Pb$_2$SnTiO$_6$ [Pmm2, no. 25] by PBE => formation energy per atom -1.9 eV per atom
BaAl$_2$TiO$_6$ [P4/mmm, no. 123] by r²SCAN => formation energy per atom -2.9 eV per atom
Pd$_3$Ni$_2$Sb$_2$ [Ibam, no. 72] by PBE => formation energy per atom -0.3 eV per atom
YAu$_2$ [I4/mmm, no. 139] by MACE-MPA-0 (machine-learned potential) => formation energy per atom -0.9 eV per atom [experimental value: formation enthalpy = -253.8 kJ/mol, or -0.8768 eV/atom (high-temperature direct synthesis calorimetry)]